{"compound": "Ni3GaGeSi4", "space_group": "P3m1", "system": "(10-11) surface, no spin", "method": "r2SCAN meta-GGA", "surface energy [J/m^2]": 1.11}
{"compound": "Th3AsN3", "space_group": "R-3", "method": "r2SCAN meta-GGA", "atomic volume [Å3/atom]": 21.8}
{"compound": "Cs3TaO4", "space_group": "Pmmn", "method": "HSE06 hybrid DFT", "theoretical minimum direct band gap [eV]": 5.21, "theoretical band gap with SOC [eV]": 5.21}
{"compound": "Li₂BiTaO₆", "space_group": "#13", "method": "r²SCAN+rVV10", "magnetic moment per atom [μB per atom]": 0.00}
{"compound": "ZnNiO₂", "space_group": "#166", "method": "r²SCAN+U", "magnetic moment per atom [μB per atom]": 0.00}
{"compound": "Pt3Al7", "space_group": "Im-3m", "system": "(211) surface", "method": "r2SCAN meta-GGA", "vacuum work function [eV]": 4.24}
{"compound": "TaSiAs", "space_group": "#129", "method": "r²SCAN+rVV10", "atomic volume [Å3/atom]": 16.0, "measured": "volume 16.03 Å³/atom (diffraction)"}
{"compound": "Nb", "space_group": "P42/mnm", "method": "r2SCAN meta-GGA", "magnetic moment per atom [μB per atom]": 0.00}
{"compound": "W₂OsRh₃", "space_group": "#31", "method": "r2SCAN meta-GGA", "root-mean-square band velocity at EF [10⁵ m/s]": 4.10}
{"compound": "(0001)-oriented PdSnTe surface", "space_group": "#146", "method": "r2SCAN meta-GGA", "surface energy [J/m^2]": 0.72}
{"compound": "Sr₆O₅(O₂)", "space_group": "#129", "method": "r2SCAN meta-GGA", "formation energy [eV atom⁻¹]": -2.76}
{"compound": "calcium molybdate", "space_group": "#141", "method": "r²SCAN+U, scaled to measurement", "Mn²⁺ emission energy (r2SCAN+U) [eV]": 2.15}
{"compound": "GaIr₂O₆", "space_group": "#150", "method": "r2SCAN meta-GGA", "shear modulus of elasticity [GPa]": 114, "E [GPa]": 297}
{"compound": "rocksalt chromium mononitride", "space_group": "#225", "method": "r²SCAN+rVV10", "atomic volume [Å3/atom]": 8.8, "measured": "volume 8.92 Å³/atom (diffraction)"}
{"compound": "Th₃ZrO₈", "space_group": "#221", "method": "HSE06 hybrid DFT", "theoretical Eg [eV]": 5.12}
{"compound": "NiB₃₆N₃₆", "space_group": "#12", "method": "r²SCAN+rVV10", "shear modulus of elasticity [GPa]": 95, "E [GPa]": 233}
{"compound": "YAsTe", "space_group": "#129", "method": "r2SCAN meta-GGA", "density [g/cm^3]": 6.39, "decomposition energy (negative if stable) [meV atom⁻¹]": 50, "cohesive energy [eV atom⁻¹]": 4.40, "N(EF) [per eV per atom]": 0.33}
{"compound": "Pt₂Ge₃", "space_group": "#62", "method": "r2SCAN meta-GGA", "magnetic moment per atom [μB per atom]": 0.00}
{"compound": "Sc₂Fe₂I", "space_group": "#194", "method": "r2SCAN meta-GGA", "formation energy [eV atom⁻¹]": -0.33}
{"compound": "titanium trisulfide", "space_group": "#11", "method": "r²SCAN+rVV10", "formation energy [eV atom⁻¹]": -1.16}
{"compound": "NaAs", "space_group": "P21/c", "system": "(100) surface", "method": "r²SCAN+rVV10", "E_vac − E_VBM [eV]": 3.27}
{"compound": "CdGaAlSiP₄", "space_group": "#82", "method": "r2SCAN meta-GGA", "magnetic moment per atom [μB per atom]": 0.00}
{"compound": "LaLu(BO₃)₂", "space_group": "#2", "method": "HSE06 hybrid DFT", "theoretical minimum direct band gap [eV]": 7.07}
{"compound": "InSb₂Se", "space_group": "#2", "method": "r²SCAN+rVV10", "formation energy [eV atom⁻¹]": -0.26}
{"compound": "Lu₃Mg₂GaGe₂O₁₂", "space_group": "#88", "method": "HSE06 hybrid DFT", "theoretical Eg [eV]": 4.98}
{"compound": "Mn15IrO48Cl16", "space_group": "Pm", "method": "HSE06+D3", "magnetic moment per atom [μB per atom]": 0.03}
{"compound": "(01-13)-oriented Sr₂CdS₃ surface", "space_group": "#164", "method": "r2SCAN meta-GGA", "surface energy [J/m^2]": 0.47}
{"compound": "samaria", "space_group": "#206", "method": "DFT (PBEsol)", "remark": "4f moments left out", "magnetic moment per atom [μB per atom]": 0.00}
{"compound": "KCaBiF6", "space_group": "Cmcm", "method": "r2SCAN meta-GGA", "theoretical minimum direct band gap [eV]": 5.04}
{"compound": "GeSi2C3", "space_group": "Cmc21", "method": "HSE06 hybrid DFT", "theoretical minimum direct band gap [eV]": 3.23, "theoretical band gap with SOC [eV]": 3.23}
{"compound": "β-molybdenum digermanide", "space_group": "#139", "method": "r²SCAN+rVV10", "magnetic moment per atom [μB per atom]": 0.00}
{"compound": "V₄InB₄", "space_group": "#71", "method": "r2SCAN meta-GGA", "theoretical Eg [eV]": 0.00}